{"compound": "Mo3ReS8", "space_group": "Pmm2", "system": "As substituting for S (site 3 of 4), 12.5% As", "method": "DFT-LDA", "DOS within ~0.4 eV of E_F [states/eV per atom]": 0.023}
{"compound": "SiGe", "space_group": "Amm2", "system": "Co substituting for Si (next to 4 Ge), under -1.2% of biaxial strain in the (100) plane ({110} on the underlying cubic axes), 1 in 16", "method": "DFT-LDA", "remark": "doubtful: it includes the strain energy of another functional's geometry", "ΔE_sub [eV]": 1.80}
{"compound": "CrP", "system": "(001) thin film, about 9 Å thick", "method": "DFT-LDA", "remark": "doubtful", "DOS within ~0.2 eV of E_F [states/eV per atom]": 1.179}
{"compound": "K2RbCl3", "space_group": "#139", "system": "(110) slab, 12.7 Å film", "method": "HSE06@PBE", "CBM depth below vacuum [eV]": 0.98}
{"compound": "wurtzite GaP", "space_group": "#186", "expt.": "GaP (wurtzite, P63mc): band gap = 2.13 eV (nanostructure, 4 K)", "method": "HSE06@PBE", "theoretical bandgap [eV]": 2.03}
{"compound": "Hf2ZrSe6", "space_group": "#162", "system": "ultrathin sheet, 4 layers", "method": "optB88-vdW", "ionization potential (IP) [eV]": 5.70}
{"compound": "MoRu", "space_group": "#187", "method": "PET-OMat-S (machine-learned potential)", "atomic volume [A^3/atom]": 14.7}
{"compound": "Mg2Zn2SiGeS8", "space_group": "#12", "system": "point defect Sb_{Ge}, 1 in 4", "method": "r²SCAN+D3(BJ)-ATM", "remark": "doubtful: the moment doesn't fit the electron count, so bands are partly filled on this k-mesh", "total magnetization of the cell [Bohr magnetons]": 0.750, "largest atomic spin magnetic moment [Bohr magnetons]": 0.102}
{"compound": "CoCuGaAs", "space_group": "#31", "system": "(010) slab, 11.5 Å film", "method": "r2SCAN meta-GGA", "DOS within ~0.2 eV of E_F [states/eV per atom]": 0.538}
{"compound": "TiSSe", "system": "point defect Br_{Se} in a sheet, 8.33% Br", "method": "DFT (PBEsol)", "DOS within ~0.4 eV of E_F [states/eV per atom]": 0.288}
{"compound": "LiAuSn2", "space_group": "P-3m1", "system": "In substituting for Li, 1 in 9", "method": "DFT (PBEsol)", "remark": "doubtful", "ΔE_sub [eV]": 0.76}
{"compound": "PtHg2", "space_group": "#123", "system": "point defect Ag_{Pt}, 1 in 8", "method": "r2SCAN meta-GGA", "ΔE_sub [eV]": 0.64}
{"compound": "CaZnF4", "space_group": "C2/c", "system": "neutral Zn vacancy, 24-atom cell", "method": "r2SCAN meta-GGA", "mean outward displacement of first-shell atoms from the defect site [angstrom]": 0.447, "largest displacement magnitude among host-lattice atoms [angstrom]": 0.833}
{"compound": "TiTaCN", "space_group": "#160", "system": "(11-20) slab, 9.2 Å film", "method": "BLYP", "remark": "doubtful", "DOS within ~0.2 eV of E_F [states/eV per atom]": 0.316}
{"compound": "BiSb3Se3Te3", "space_group": "#8", "system": "ultrathin sheet, 1 layer", "method": "HSE06@PBE", "theoretical E_g^dir [eV]": 1.375}
{"compound": "IrNiGe2", "space_group": "#31", "system": "(100) slab, 7.2 Å film", "method": "PW91", "electron work function [eV]": 4.54}
{"compound": "In2GaB3N3P3", "space_group": "#157", "system": "point defect P_{i}×, 36-atom cell", "method": "r2SCAN meta-GGA", "theoretical electronic gap between occupied and empty levels [eV]": 0.000}
{"compound": "Cd2HgZn2S5", "space_group": "R3m", "system": "Ga substituting for Zn (site 2 of 2), 1 in 8", "method": "MACE-MPA-0 (machine-learned potential)", "ΔE_sub [eV]": 0.55}
{"compound": "MnP-type FeP", "system": "(100) slab, 10.2 Å film", "method": "r2SCAN meta-GGA", "remark": "not the ground state", "net magnetic moment μ [μB per atom]": 0.64}
{"compound": "pyrite-type IrO2", "system": "(110) slab, 3.4 Å film", "method": "r2SCAN meta-GGA", "mean NN distance [angstrom]": 1.893, "film thickness t from the outermost nuclear positions [angstrom]": 3.135, "minimum distance between any two atoms [angstrom]": 1.881}
{"compound": "CoPt2CuAl8", "space_group": "#65", "method": "PET-OMat-S (machine-learned potential)", "formation energy from the elements [eV per atom]": -0.42}
{"compound": "Cd2Zn2Se3Te", "space_group": "#8", "system": "(010) slab, 4.2 Å film", "method": "PBE0@PBE", "CBM depth below vacuum [eV]": 2.83}
{"compound": "ordered Ga0.5Al0.5P", "space_group": "#160", "system": "(11-20) slab, 11.7 Å film", "method": "WC", "CBM depth below vacuum [eV]": 4.24}
{"compound": "B2 CoFe", "system": "(110) slab, 10.0 Å film", "method": "r2SCAN meta-GGA", "DOS within ~0.2 eV of E_F [states/eV per atom]": 0.426, "spin polarization ratio near the Fermi energy [%]": -35.46, "largest atomic spin magnetic moment [Bohr magnetons]": 3.093}
{"compound": "MnGa2Se4", "space_group": "#121", "system": "point defect H_{i}×, 28-atom cell", "method": "DFT (PBE)", "total magnetization of the cell [Bohr magnetons]": 1, "largest atomic spin magnetic moment [Bohr magnetons]": 4.077}
{"compound": "Ge2SiC", "space_group": "P3m1", "system": "(11-20) surface, 3.5 Å film", "method": "r2SCAN meta-GGA", "mean NN distance [angstrom]": 1.970, "film thickness t from the outermost nuclear positions [angstrom]": 2.723, "minimum distance between any two atoms [angstrom]": 1.842}
{"compound": "beta-GaSe", "space_group": "P63/mmc", "system": "sheet, 3 layers", "method": "PBEsol+D3(BJ)", "cleaving energy [J/m2]": 0.48}
{"compound": "Ta2Si", "space_group": "#140", "system": "(100) slab, 9.2 Å film", "method": "DFT (PBEsol)", "DOS within ~0.2 eV of E_F [states/eV per atom]": 0.866}
{"compound": "ScInO3", "space_group": "#148", "method": "DFT (PBE)", "unit-cell parameter a [angstrom]": 5.464, "unit-cell parameter c [angstrom]": 14.55, "mass per unit volume [g/cc]": 5.502, "mean NN distance [angstrom]": 2.091, "minimum distance between any two atoms [angstrom]": 2.076}
{"compound": "AgPdMn2As2", "space_group": "P-4m2", "system": "(001) surface, 6.5 Å film", "method": "DFT (PBEsol)", "remark": "not the ground state", "DOS within ~0.2 eV of E_F [states/eV per atom]": 0.264, "spin polarization ratio near the Fermi energy [%]": 60.43, "largest atomic spin magnetic moment [Bohr magnetons]": 3.917}
{"compound": "Ti3CN2", "space_group": "#164", "system": "(10-10) slab, 10.5 Å film", "method": "DFT (PBEsol)", "remark": "doubtful: it includes the strain energy of another functional's geometry", "E_surf [J/m2]": 3.28}
{"compound": "Al4TeSeS2", "space_group": "#156", "system": "point defect Sn_{Al} (site 3 of 4), 1 in 16", "method": "r²SCAN+rVV10", "theoretical maximum gap around the Fermi energy [eV]": 0.716, "theoretical electronic gap between occupied and empty levels [eV]": 0.000}